First-principles data

formula; space group; system; measured; theory; remark; result
Y6As2PS3; P-1; neutral As vacancy, 36-atom cell; -; r2SCAN-L; -; D(E) averaged from about 0.4 eV below to about 0.4 eV above E_F 0.357 states/eV per atom
TiCoNi2Si2; P21/m; (001) surface, 13.9 Å film; -; PET-OMat-S (machine-learned potential); -; surface energy per unit area 2.40 J/m²
orthorhombic Ge6 Mo1 Ti2; C222; (001) slab, 20.1 Å thick film; -; HSE12; -; WF 3.98 eV
orthorhombic Bi8 Eu1 Mg4 Sr3; Amm2; -; -; r²SCAN; -; net magnetic moment μ 0.43 Bohr magnetons per atom
orthorhombic Rh1 Sb1; Pnma; (001) slab, 12.6 Å thick film; -; HSEsol; -; D(E) averaged from about 0.2 eV below to about 0.2 eV above E_F 0.289 states/eV per atom
SnS; Amm2; -; -; LDA; -; D(E) averaged from about 0.4 eV below to about 0.4 eV above E_F 0.068 states/eV per atom
cubic BaF2; Fm-3m; (110) slab, 4.3 Å thick film; BaF2 (Fm-3m): surface energy = 0.28 J/m² (experimental); PBEsol+D3; -; surface energy per unit area 0.58 J/m²
cubic Fe1 V2 W1; Fm-3m; (110) slab, 4.2 Å thick film; -; HSE; -; D(E) averaged from about 0.2 eV below to about 0.2 eV above E_F 0.782 states/eV per atom
tetragonal Au1 Zn1 Zr2; I4/mmm; -; -; r2SCAN+rVV10; -; D(E) averaged from about 0.4 eV below to about 0.4 eV above E_F 0.907 states/eV per atom
Hf2MoPd; Fm-3m; neutral Hf-on-Mo antisite, 32-atom cell; -; r²SCAN; -; D(E) averaged from about 0.4 eV below to about 0.4 eV above E_F 0.590 states/eV per atom
SrSn2Te3; Pmc21; Ge substituting for Sn (6-fold site), 1 in 8; -; PET-OMat-S (machine-learned potential); -; energy of substitution 0.43 eV
tetragonal Cu1 Mg2 Sc3; P4/mmm; -; -; r²SCAN; -; "a-axis length 3.262 angstrom; c lattice constant 12.06 angstrom"
rhombohedral C1 Hf2 Sb1; R-3m; point defect P_C, substituted fraction x = 1/7; -; GGA-PBEsol; -; energy of substitution -0.01 eV
trigonal In2 S1; P31m; (10-10) slab, 17.1 Å thick film; -; r²SCAN; -; surface energy per unit area 0.25 J/m²
cubic Al1 Cu4 Ga3 Zr4; P-43m; -; -; r²SCAN; -; "D(E) averaged from about 0.4 eV below to about 0.4 eV above E_F 0.205 states/eV per atom; Hill-averaged shear modulus G_H 64.91 GPa; Young's modulus E in the Hill approximation 165.2 GPa; elastic stiffness coefficient c11 210.1 GPa; elastic stiffness coefficient c12 76.10 GPa; elastic stiffness coefficient c44 63.57 GPa"
tetragonal Ca3 Cu2; P4/mbm; -; -; r²SCAN; -; D(E) averaged from about 0.4 eV below to about 0.4 eV above E_F 0.643 states/eV per atom
rhombohedral Cu1 Si1 Sr2; R3m; (11-20) slab, 10.4 Å thick film; -; MS-B86bl; -; WF 2.64 eV
triclinic C1 N4 V1 Zr4; P1; neutral point defect v_Zr (site 1 of 4), supercell size: 30 atoms, reference: pure elements; -; HSE; doubtful: it includes the strain energy of another functional's geometry; energy of formation 3.29 eV
TaCoCuAl; P4mm; -; -; TASK; -; "D(E) averaged from about 0.2 eV below to about 0.2 eV above E_F 0.534 states/eV per atom; Fermi velocity averaged over the Fermi surface 3.998 10⁵ m/s"
trigonal Ge7 Si1 Sn8; P3m1; neutral point defect Sn_i, supercell size: 48 atoms, reference: pure elements; -; HSE; doubtful: it includes the strain energy of another functional's geometry; energy of formation 2.31 eV
orthorhombic Pd2 Sb1 Sr1; Pnma; -; -; MS-PBEl; -; D(E) averaged from about 0.4 eV below to about 0.4 eV above E_F 0.321 states/eV per atom
tetragonal N1 Ta2 Zr1; P4/nmm; (100) slab, 4.9 Å thick film; -; PET-OMat-S (machine-learned potential); -; surface energy per unit area 2.30 J/m²
monoclinic Hg1 S1; C2; -; -; PET-MAD-S 1.6+D3(BJ) (machine-learned potential); -; "Hill-averaged shear modulus G_H 13.95 GPa; Young's modulus E in the Hill approximation 35.85 GPa; Poisson's ratio ν_H in the Hill approximation 0.285"
trigonal Pb1 Se1 Te1 Zn1; P3m1; -; -; PET-OMat-S+D3(BJ) (machine-learned potential); without LO-TO splitting; ω_max(Γ) 227 cm-1
orthorhombic B2 Mo1 Ni1; Pnma; -; -; MACE-MPA-0 (machine-learned potential); -; lowest optical phonon frequency at Γ (imaginary shown as negative) 104.3 cm-1
monoclinic Au4 Ca3 Ge2; C2/m; neutral point defect V_Au (9-fold site), 36-atom supercell; -; rMS-RPBEl; -; D(E) averaged from about 0.4 eV below to about 0.4 eV above E_F 0.434 states/eV per atom
cubic C1 Hf2 Rh6; Fm-3m; neutral point defect O_i, supercell size: 36 atoms, reference: pure elements; -; HSE; doubtful: it includes the strain energy of another functional's geometry; energy of formation 0.90 eV
trigonal F6 Ir1 K2; P-3m1; point defect Sr_K, substituted fraction x = 1/6; -; HSE; -; "calculated width of the largest electronic gap close to E_F 3.112 eV; calculated electronic gap between occupied and empty levels 0.000 eV; net μ_spin per cell 2 μ_B; maximum local spin moment 0.522 μ_B"
tetragonal Cl2 Cs2 I2 Sn1; I4/mmm; (100) slab, 13.8 Å thick film; bulk Cl2 Cs2 I2 Sn1 (I4/mmm): optical gap = 2.62 eV; HSE; -; calculated smallest direct gap 2.526 eV
trigonal P2 Pt2 Sr1 Y1; P-3m1; (11-20) slab, 4.1 Å thick film; -; GGA-PBEsol; -; WF 3.76 eV
Pd2Ni6N; Fm-3m; (111) surface, 12.7 Å film; -; BLYP; -; D(E) averaged from about 0.2 eV below to about 0.2 eV above E_F 1.373 states/eV per atom
hexagonal Bi1 P1 Ti2; P6_3/mmc; (11-20) slab, 7.3 Å thick film; -; HSE; -; WF 4.27 eV